DFT results

With r²SCAN, we obtain for a neutral O vacancy (site 2 of 12) in Li4Nb3Mn3Te2O16 (space group Cm) (28-atom cell, from the pure elements) (remark: not the ground state) a formation energy of 3.83 eV.

With rigid-ion Morse (force field), we obtain for a (100)-oriented Sr2TiSnO6 surface (space group I4/m) (5.6 Å thin film) (remark: doubtful) a surface energy of 1.43 J/m2.

Calculations on the (110) surface of rock-salt SnSe (space group Fm-3m) (12.6 Å film) with LDA yield an electron affinity of 4.31 eV. In the lab, SnSe (orthorhombic (GeS-type, Pnma)) shows an electron affinity of 4.03 eV ((100) face, photoemission plus optical absorption).

Calculations on a freestanding sheet of niobium(IV) sulfide (space group P-3m1) (4 monolayers) with LDA yield a density of states within about 0.2 eV of the Fermi level of 0.552 states/eV per atom.